Calculated properties

| compound | space group | case | functional | result | experimental value |
|---|---|---|---|---|---|
| CdCl₂ | R3̄m, #166 | geometry: r2SCAN-rVV10 | G0W0@HSE06 | calculated least direct gap 6.43 eV | band gap 6.4 eV (single crystal, near-normal-incidence reflectance) |
| ferroelectric LiNbO₃ | - | - | LDA | isotropic shear modulus 75.1 GPa; isotropic Young's modulus 188 GPa; isotropic Poisson's ratio 0.254; elastic constant C11 219 GPa; elastic constant C12 68.1 GPa; elastic constant C13 80.3 GPa | shear modulus 68 GPa, Young's modulus 170 GPa, Poisson's ratio 0.261 (trigonal, single crystal, 298 K, Hill average of single-crystal constants, adiabatic, ultrasonic pulse), C11 203 GPa (single crystal, constant field), C12 53 GPa (single crystal), C13 75 GPa (single crystal) |